Crystal	Space group	Method	Remark	Result	lab value
TiWMn2	P4/mmm	r²SCAN	-	imaginary part of the interband dielectric function at 3 eV 34; imaginary part of the interband dielectric function at 5 eV 17	-
Cs2HgZn3F12	C2/m	r²SCAN	-	atomic volume 16.3 Å3/atom	-
FeCoP	P-62m	r²SCAN	-	free-carrier plasma frequency 1.78 eV; root mean square (RMS) electron velocity on the Fermi surface 2.96 ×10⁵ m/s; figure of merit ρ0λ 57.9 ×10⁻¹⁶ Ω m²; lowest free-carrier plasma energy 1.39 eV; largest principal value of ωp 1.94 eV; ρλ product along the best axis 51.2 ×10⁻¹⁶ Ω m²	-
Ba2YTiO6	Fm-3m	r²SCAN	-	mean net atomic charge of Ba from Bader analysis 1.58 e; mean net atomic charge of Y from Bader analysis 2.18 e; mean net atomic charge of Ti from Bader analysis 2.36 e; mean net atomic charge of O from Bader analysis -1.28 e	-
NaAlP	C2/m	r²SCAN	-	E_above_hull 12 meV atom⁻¹; atomisation energy per atom 3.28 eV/atom; density 2.08 g/cm^3	-
Pd6ZnSi	I4/mmm	r²SCAN	-	distance between the nearest palladium and silicon atoms 2.53 angstrom; distance between the nearest palladium and zinc atoms 2.53 angstrom; nearest-neighbour spacing d(Pd–Pd) 2.80 angstrom	-
LaSc5Sb6	C2/m	r²SCAN+rVV10	-	distance between the nearest scandium and antimony atoms 2.87 angstrom; distance between the nearest lanthanum and antimony atoms 3.12 angstrom	-
BiCu2AlS4	I-42m	r²SCAN shifted to the HSE06 gap	-	long-wavelength refractive index 2.80; high-frequency relative permittivity 7.83; refractive index at 589 nm 3.20; long-wavelength refractive-index anisotropy 0.185; Δn(589 nm) 0.320; photon energy hν at the 1 per micron onset of direct absorption 1.80 eV	-
Sc4Mg3Sn	R-3m	r²SCAN	-	logarithmic derivative of the magnetic moment with respect to volume 1.93; modulus of hydrostatic compression 58.3 GPa	-
Au3HfTe4	P-43m	r²SCAN+rVV10	-	electric field gradient (EFG) Vzz at hafnium nuclei 0.00 ×10²¹ V/m²; electric field gradient (EFG) Vzz at tellurium nuclei -22.7 ×10²¹ V/m²; tellurium electric field gradient (EFG) asymmetry parameter 0.00	-
K3NdTb2Te6	C2/m	r²SCAN+rVV10	-	atomic volume 35.6 Å3/atom	-
RaCuAs	P6_3/mmc	HSE06	-	calculated smallest direct gap 0.45 eV; calculated Eg (with SOC) 0.10 eV; calculated Eg^dir (with SOC) 0.39 eV	-
Rb4NaMn3Br12	Im-3m	r²SCAN+U+rVV10	-	free-carrier plasma frequency 1.11 eV; root mean square (RMS) electron velocity on the Fermi surface 2.40 ×10⁵ m/s; figure of merit ρ0λ 101 ×10⁻¹⁶ Ω m²; current spin polarisation P 100 %	-
Li2IrSi3	P63/mmc	r²SCAN	metallic, and in good metals electrons carry most of the heat	κe (Wiedemann–Franz, 300 K) 23 W/m-K; B/G 1.59; P-wave velocity VP 6.30 km/s; transverse sound velocity 3.69 km/s; mean acoustic wave velocity 4.09 km/s; θD 504 K; minimum lattice thermal conductivity 1.3 W/m-K	Debye temperature = 486 K (polycrystal, calorimetric, T^3 term of normal-state heat capacity below 7 K)
MgNb2B6	P6/mmm	r²SCAN	-	shear modulus G 233 GPa; modulus of elasticity in tension 533 GPa; Poisson's coefficient ν 0.14; density 5.53 g/cm^3; modulus of hydrostatic compression 249 GPa; universal anisotropy factor AU 0.11	-
BaMgCdF6	Imma	r²SCAN	-	effective mass of electrons 0.60 mₑ	-